First-principles data

formula & symmetry & method & remark & volume [Å^3/atom] & experimental value \\
\hline
lanthanum sulfide LaS$_{2}$ & Immm, #71 & r2SCAN meta-GGA & - & 27 & LaS2 (Pnma): volume = 22.93 Å³/atom (diffraction) \\
Nb-Ir-Zn compound Nb$_{4}$Ir$_{5}$Zn & P4/mmm, #123 & DFT (PBEsol) & - & 15 & - \\
lanthanum zirconium bismuth antimonide La$_{2}$Zr$_{2}$BiSb & Fmm2, #42 & HSE06 hybrid DFT & - & 29 & - \\
Sr-Y-Au-Al compound SrYAu$_{2}$Al$_{2}$ & Pmn2$_{1}$, #31 & MACE-MPA-0 (machine-learned potential) & - & 22 & - \\
Ba-Pt-Pd compound Ba$_{8}$Pt$_{3}$Pd$_{2}$ & C2/m, #12 & DFT (PBEsol) & - & 38 & - \\
ordered CdSn$_{0.5}$Ge$_{0.5}$P$_{0.5}$Sb$_{1.5}$ & P1, #1 & r2SCAN meta-GGA & - & 31 & - \\
ordered Al$_{0.5}$In$_{0.375}$Ga$_{0.125}$N & Cm, #8 & DFT (PBEsol) & doubtful: it relaxed to a cell whose proportions differ from the given one's by over 8% & 12 & - \\
NaLiWO4 & R3 & MACE-MPA-0 (machine-learned potential) & - & 17 & - \\
Pb3SnTeSSe2 & C2/m & SevenNet-0 (machine-learned potential) & - & 30 & - \\
hafnium zirconium gallium antimonide HfZr$_{5}$GaSb$_{2}$ & Amm2, #38 & HSE06 hybrid DFT & - & 22 & - \\
cadmium zinc selenide Cd$_{2}$ZnSe$_{3}$ & P31m, #157 & PET-OMAD-S (machine-learned potential) & - & 26 & - \\
ordered Sc$_{0.3}$In$_{0.1}$Ga$_{0.2}$Al$_{0.4}$N & C2, #5 & HSE06 hybrid DFT & - & 12 & - \\
ordered AgCd$_{2}$In$_{0.5}$Ga$_{0.5}$Se$_{4}$ & Amm2, #38 & HSE06 hybrid DFT & - & 28 & - \\
Re-Ir compound ReIr$_{4}$ & I4/m, #87 & MACE-MPA-0 (machine-learned potential) & - & 15 & - \\
AlPt5P & P4/mmm & r2SCAN meta-GGA & - & 15 & - \\
TiV5Mn4 & P4/mmm & PET-OMat-S (machine-learned potential) & - & 12 & - \\
Ta4Pd & P-1 & SOGGA & - & 17 & - \\
Ti2NiPtGe2 & P-4m2 & vdW-DF3-opt2 & - & 16 & - \\
LiPoO$_{2}$Br & P2$_{1}$/m, #11 & DFT (PBEsol) & - & 19 & - \\
NbMo3 & Immm & r2SCAN meta-GGA & - & 16 & - \\
Ta3NbCr8 & P-4m2 & DFT (PBEsol) & - & 13 & - \\
W-Rh compound WRh & P4/mmm, #123 & DFT (PBEsol) & - & 15 & - \\
ordered Zn$_{0.5}$Cd$_{1.5}$TaN$_{3}$ & C2/m, #12 & PET-OMAD-S (machine-learned potential) & - & 12 & - \\
SnSiGeSe$_{6}$ & C2, #5 & PET-MAD-S 1.6+D3(BJ) (machine-learned potential) & - & 27 & - \\